Calculated properties

Calculations on Ni₅PdCo₂ (R3m) with PET-OMat-S (machine-learned potential) (remark: without LO-TO splitting) yield a maximum zone-center phonon frequency (no LO-TO splitting) of 292 1/cm. With r²SCAN+D3(BJ), we obtain for BiB₂O₄F (P3₂) a theoretical max. energy gap near EF of 4.978 eV and a theoretical energy of the lowest unoccupied state relative to the highest occupied state of 4.978 eV. Measurements on it find a band gap of 4.43 eV (powder, 295 K, UV-Vis diffuse reflectance).